Calculated properties

Pd12AuSn3 (space group #123), neutral vacancy on the Sn sublattice (site 1 of 2), 32-atom cell by r²SCAN -> mean outward shift of the defect site's first shell of neighbours -0.023 Å, largest shift of a host atom 0.094 Å
beta-platinum(IV) oxide (110), 9.5 Å film by BLYP -> calculated band gap 0.0 eV [measured: PtO2 (P-3m1): band gap = 1.3 eV (film, optical)]
Zr4N5 (space group I4/m), (100) surface, 3.6 Å film by r²SCAN -> surface energy 1.6 J/m2
YSc4Pd5 (space group #123) by PET-OMAD-S (machine-learned potential) -> lowest optical phonon at the zone centre (negative if imaginary) 44.85 cm⁻¹
SrRhCoAs2 (space group I-4m2) by PET-OMat-S (machine-learned potential) -> bulk modulus 71 GPa
ScPtSn, (110) film, about 9 Å thick, with Pd for the outermost Pt by GGA-PBEsol -> density of states within about 0.2 eV of the Fermi level 0.769 states/eV per atom
Ca2In2S5 (space group P-3m1), sheet, 2 layers by r2SCAN+D3(BJ) -> hole mass (harmonic mean over directions) 0.536 m_e
orthorhombic SrSnO3 (space group Pnma), In substituting for Sn, 25% In by DSH (remark: doubtful) -> net spin moment of the cell 0.250 μB, largest spin moment on one atom 0.069 μB
Ta2Co6B (space group #225), C substitutional on B, 1 in 4 by PBEsol+DMFT -> largest lasting moment of a d shell in the paramagnet 0.164 μB, largest instantaneous moment of a d shell 1.430 μB
InGa2TeSe2 (space group #8), sheet, 1 layer by PBE0@PBE -> calculated band gap 2.7 eV
In2GaAs2Sb (space group C2/m) by GGA-PBEsol -> lattice constant a 6.816 Å, lattice constant b 3.960 Å, lattice constant c 10.13 Å, density 6.931 g/cm³, mean distance to the nearest neighbour 2.783 Å, mean distance from Ga to its 6 nearest neighbours 2.694 Å
V2CoAl (space group #139), neutral vanadium antisite on the Al site, 32-atom cell, from the pure elements by r²SCAN -> formation energy 1.1 eV
Nb5Ir4Pd (space group P4/mmm), (110) surface, 6.0 Å film by GGA-PBEsol -> surface energy 2.8 J/m2
InGa2AlAs4 (space group I-42m), Ge substituting for Ga, 1 in 10 by r²SCAN -> substitution energy 1.7 eV
MoRuGe (space group #187) by GGA-PBEsol -> density of states within about 0.2 eV of the Fermi level 0.382 states/eV per atom, mean Fermi velocity 5.191 10⁵ m/s, shear modulus (Hill average) 102.1 GPa, Young's modulus (Hill average) 270.3 GPa, elastic constant C11 448.6 GPa, elastic constant C12 270.7 GPa
B2 PdCu, Zr substitutional on Cu, 1 in 16 by PET-OMat-S (machine-learned potential) -> substitution energy -2.6 eV
Na2CdTiO4 (space group #82), Pb substitutional on Na (site 2 of 2), 25% Pb by GGA-PBEsol -> calculated widest gap near the Fermi level 2.192 eV, calculated gap between filled and empty levels 0.000 eV
U4Re7Si6 (space group Im-3m), Ga substituting for Si, 1 in 12 by rVV10+SOC -> density of states within about 0.4 eV of the Fermi level 0.922 states/eV per atom
Sc6Se5S (010) (space group #12), 11.4 Å film by DFT-LDA (remark: doubtful: it includes the strain energy of another functional's geometry) -> surface energy 1.0 J/m2
YZn4In (space group #65) by GGA-PBEsol -> density of states within about 0.4 eV of the Fermi level 0.375 states/eV per atom
MgCoO3 (space group R-3), (10-11) surface, 8.1 Å film by GGA-PBEsol -> magnetic moment 0.4 μB/atom
BaMgAsH (space group #129) by r2SCAN+D3(BJ) (remark: doubtful: it includes the strain energy of another functional's geometry) -> formation energy -1.0 eV/atom
Fe6Ge2P (space group #189), neutral vacancy on the Fe sublattice (13-fold site), 27-atom cell, from the pure elements by PET-OMat-S (machine-learned potential) -> formation energy 0.6 eV
MoRuIrO6 (space group #156), neutral interstitial H, 36-atom cell, from the pure elements by GGA-PBEsol -> formation energy 0.9 eV
CaNi5Al7 (space group #5), Ga substitutional on Al (next to 6 Al and 4 Ni), 1 in 14 by GGA-PBEsol -> density of states within about 0.4 eV of the Fermi level 0.481 states/eV per atom
Mg12Zn2In3Ga (space group #174) by GGA-PBEsol -> volume 21 Å³/atom
In4Bi (010) (space group #12), 9.4 Å film by PBEsol+D3(BJ) (remark: doubtful: it includes the strain energy of another functional's geometry) -> surface energy 0.8 J/m2
Ti2In2N (11-20) (space group #166), 7.8 Å film by HSE -> calculated band gap 0.0 eV
TiSn2TaSe8 (space group C2/m), neutral Sn interstitial, 24-atom cell by r2SCAN+SOC -> density of states within about 0.4 eV of the Fermi level 0.347 states/eV per atom
TiNi7 (space group P-6m2), neutral Ti-on-Ni antisite (site 1 of 3), 24-atom cell by r²SCAN -> mean outward shift of the defect site's first shell of neighbours 0.026 Å, largest shift of a host atom 0.033 Å
BaAuSn, (11-20) film, about 12 Å thick by GGA-PBEsol -> work function 3.5 eV
Ta8Au (space group #139) by GGA-PBEsol (remark: without LO-TO splitting) -> highest zone-center phonon 181 cm-1